Simulation summary

According to vdW-DF-cx, a (110)-oriented surface of InSc$_2$Mg (Pmmm) (slab thickness = 10.3 Å) has a DOS near E$_F$ (about ±0.2 eV) of 1.310 states/eV per atom.
According to DD-RSH-CAM, neutral Pb$_\text{I}$ (site 1 of 3) in Pb$_4$AsI$_5$ (P-1) (supercell size: 30 atoms) (remark: doubtful) has a total spin moment m$_s$ of the cell of 1 μB and a max. atomic spin moment m$_s$ of 0.190 μB.
At the r2SCAN+SOC level, Bi$_\text{Ge}$ (next to 6 Hf and 3 Pd) in PdHfGe (P31m) (substituted fraction x = 1/9) shows a DOS near E$_F$ (about ±0.4 eV) of 0.322 states/eV per atom.
According to r2SCAN, Mg3BeTe4 (P-43m) has an electron effective mass of 0.33 m_e.
According to SOGGA, As substituting for Sn in ZrCuSn (P-6m2) (1 in 12) has a DOS near E$_F$ (about ±0.4 eV) of 0.459 states/eV per atom.
According to PBEsol, Zn$_\text{Sc}$ in wolframite-type NbScO$_4$ (P2/c) (substituted fraction x = 1/8) (remark: doubtful) has a total spin moment m$_s$ of the cell of 0.252 μB and a max. atomic spin moment m$_s$ of 0.022 μB.
According to PBE0, Ti$_\text{Mn}$ in NiMnF$_6$ (R-3) (substituted fraction x = 1/4) has a calculated largest energy gap near the Fermi level of 4.249 eV, a calculated HOMO-LUMO energy gap ΔE$_{HL}$ of 4.249 eV, a total spin moment m$_s$ of the cell of 17 μB and a max. atomic spin moment m$_s$ of 2.945 μB.
At the r2SCAN+rVV10 level, a (010)-oriented surface of NiPdTe (Pnma) (slab thickness = 9.4 Å) shows a surface formation energy of 1.12 J/m^2.
According to HSE06, a (11-20)-oriented surface of Zn$_2$Cd$_2$KAs$_3$ (R-3m) (slab thickness = 10.5 Å) has a calculated minimum vertical band gap of 0.860 eV.
At the rev-vdW-DF2 level, ZrHfGe$_2$ (R-3m) shows a DOS near E$_F$ (about ±0.4 eV) of 0.268 states/eV per atom.
At the rVV10 level, Co$_2$NbTe$_3$ (P2$_1$/m) shows a bulk modulus of 39 GPa.
According to PBEsol, HgAgLiBr$_4$ (I-4) has a transverse sound velocity v$_t$ of the polycrystalline aggregate of 0.956 km s⁻¹ and a Debye temperature derived from elastic moduli of 103.6 K.
According to r2SCAN+D3(BJ), InSiS$_3$ (P-31m) has a mean atomic volume of 21.7 Å3/atom.
At the optPBE-vdW level, AlAgTeSe (I2$_1$2$_1$2$_1$) shows a mean atomic volume of 28.5 Å3/atom.
At the r2SCAN+SOC level, Ru$_2$La$_2$GeSi (P4mm) shows a DOS near E$_F$ (about ±0.4 eV) of 0.663 states/eV per atom.
According to MACE-MPA-0+D3(BJ) (machine-learned potential), a neutral O vacancy (site 3 of 4) in Rb4CuSi2O7 (P-1) (28-atom cell, from the pure elements) has a formation enthalpy of 5.47 eV.
According to PBEsol+DMFT, Lu$_\text{Y}$ in Ga$_2$Fe$_2$YC (P4/mmm) (substituted fraction x = 1/4) has a largest long-lived d-shell local moment in the paramagnetic state of 0.440 μB and a largest instantaneous d-electron local moment of 1.783 μB.
At the r2SCAN level, S$_\text{P}$ (4-fold site) in Pt$_7$MnSr$_2$P$_3$ (F222) (substituted fraction x = 1/6) shows a DOS near E$_F$ (about ±0.4 eV) of 0.304 states/eV per atom, a spin polarization near E$_F$ of 11.82 %, a total spin moment m$_s$ of the cell of 9.812 μB and a max. atomic spin moment m$_s$ of 4.378 μB.
According to r2SCAN, Si$_\text{Ga}$ (site 1 of 2) in GaCs$_3$P$_2$ (P2$_1$/c) (substituted fraction x = 1/8) has a substitution energy E$_{sub}$ of 0.53 eV.
At the MS-PBEl level, neutral V$_\text{Sn}$ (site 3 of 4) in Sn$_9$La$_2$Mg (P4/mmm) (supercell size: 24 atoms) shows a DOS near E$_F$ (about ±0.4 eV) of 0.552 states/eV per atom.
At the r2SCAN level, a (10-11)-oriented surface of CaKBr$_3$ (R-3) (slab thickness = 12.5 Å) shows an ionisation energy of 6.39 eV.
At the HSE06 level, the (001) surface of LaBrI2 (P21/m) (15.0 Å film) shows a calculated band-gap energy of 3.71 eV.
At the HSE06 level, the (100) surface of Fr2MoOCl5 (I4mm) (14.5 Å film) shows a calculated band-gap energy of 2.61 eV.
At the r2SCAN+rVV10 level, inverse perovskite Ba$_3$GeO (Pnma) shows a calculated band-gap energy of 0.45 eV. When Ba3GeO (Pnma) is measured, the band gap is 0.58 eV (orthorhombic inverse perovskite, ceramic, 300 K, diffuse reflectance).
At the PET-OMat-S (machine-learned potential) level, Mo substituting for W (next to 6 Si, 2 Ti and 4 W) in W2Ti3V3Si8 (Pmm2) (1 in 4) shows a substitution energy E$_{sub}$ of -0.37 eV.
At the r2SCAN+rVV10 level, SnWTe$_4$ (P1) shows a bulk modulus of 35 GPa.
At the HSE06 level, Nb$_\text{Ti}$ in Al$_2$Ni$_2$RhIrTi$_2$ (P-4m2) (substituted fraction x = 1/8) shows a DOS near E$_F$ (about ±0.4 eV) of 0.562 states/eV per atom.
At the PBEsol level, ZnTl$_2$F$_4$ (I4/mmm) shows a lowest zone-center optical phonon frequency (negative if imaginary) of 32.96 cm^-1.
At the HSE06 level, the (100) surface of W2IrRh (I4/mmm) (3.9 Å film) shows a calculated band-gap energy of 0.00 eV.
According to r2SCAN, Ti$_\text{Cr}$ (site 2 of 2) in CrMo$_2$WN$_4$ (P3m1) (with 16.7% titanium) has a DOS near E$_F$ (about ±0.4 eV) of 0.448 states/eV per atom.
According to HSE06, a neutral Se-on-Ge antisite (site 7 of 7) in SnGe7SeTe7 (P1) (32-atom cell, from the pure elements) (remark: doubtful: it includes the strain energy of another functional's geometry) has a formation enthalpy of 1.21 eV.
According to r2SCAN+rVV10, S$_\text{O}$ in IrBa$_2$O$_4$ (P4/mmm) (substituted fraction x = 1/16) (remark: not the ground state) has a total spin moment m$_s$ of the cell of 12 μB and a max. atomic spin moment m$_s$ of 1.337 μB.